{"formula": "ordered Mg0.5Zn0.5Se", "sg": "R3m", "xc": "PET-OMAD-S+D3(BJ) (machine-learned potential)", "volume [Å³ per atom]": 23}
{"formula": "alpha-quartz silica", "xc": "rigid-ion Morse (force field)", "bulk modulus [GPa]": 38, "experiment": "bulk modulus 37.1 GPa (alpha-quartz, single crystal, ultrasonic)"}
{"formula": "spinel zinc thiochromite", "sg": "Fd-3m", "case": "-1.5% strain applied along the [001] axis", "xc": "DFT-PBE", "largest spin moment on one atom [μB]": 2.676, "energy relative to the unstrained cell [meV/atom]": 1.105, "uniaxial stress, positive in tension [GPa]": -1.300}
{"formula": "Ba3CaV2O9", "sg": "P63/mmc", "xc": "PBE+U", "volume [Å³ per atom]": 15}
{"formula": "15R-zinc sulphide", "sg": "R3m", "xc": "DFT (LDA)", "remark": "doubtful: it includes the strain energy of another functional's geometry", "energy of formation [eV per atom]": -0.9, "experiment": "ZnS (phase not stated): formation enthalpy -206 kJ/mol (298 K)"}
{"formula": "ordered Cd0.5Zn0.5O", "sg": "P3m1", "case": "-1.5% strain applied along the [0001] axis", "xc": "DFT-PBEsol", "volume [Å³ per atom]": 14}
{"formula": "Li5Mn3P4O16", "sg": "Pm", "xc": "DFT-r2SCAN", "net moment [μB per atom]": 0.5}
{"formula": "ordered Sn0.5Ge0.5O", "sg": "P4/nmm", "case": "(001) biaxial strain, ε = +1.6%", "xc": "LDA (VWN)", "theoretical band gap [eV]": 1.0}
{"formula": "SnGe2O6", "sg": "C2/c", "case": "ε_biax = +1% in the (001) plane, all other strains zero", "xc": "rigid-ion Morse (force field)", "energy relative to the unstrained cell [meV/atom]": 2.149, "mean in-plane stress, positive in tension [GPa]": 2.450}
{"formula": "MgCdGa4O8", "sg": "F-43m", "case": "(001) biaxial strain, ε = -1%", "xc": "HSE06@PBE", "theoretical smallest direct gap [eV]": 3.651}
{"formula": "Co3PdSi4", "sg": "R3", "xc": "DFT-PBEsol", "volume [Å³ per atom]": 11}
{"formula": "Mn3PtTe4", "sg": "C2/m", "case": "FM ordering", "xc": "DFT-PBE", "net moment [μB per atom]": 1.3}
{"formula": "NaIn3", "sg": "Pm-3m", "case": "using the NaPb3 cell parameters", "xc": "DFT (LDA)", "remark": "doubtful", "mean Fermi velocity [10⁵ m/s]": 10.05}
{"formula": "BaAlSiH", "sg": "P3m1", "case": "(0001) biaxial strain, ε = -1.6%", "xc": "PET-MAD-S 1.6 (machine-learned potential)", "volume [Å³ per atom]": 21}
{"formula": "wurtzite aluminum arsenide", "sg": "P63mc", "case": "(0001) biaxial strain, ε = +3%", "xc": "rev-vdW-DF2", "energy relative to the unstrained cell [meV/atom]": 19.51, "mean in-plane stress, positive in tension [GPa]": 4.220}
{"formula": "Ni3Fe", "sg": "R-3m", "case": "(11-20) biaxial strain, ε = +1%", "xc": "PET-OMat-S (machine-learned potential)", "volume [Å³ per atom]": 11, "experiment": "unstrained Ni3Fe (Pm-3m): volume 11.14 Å³/atom (diffraction)"}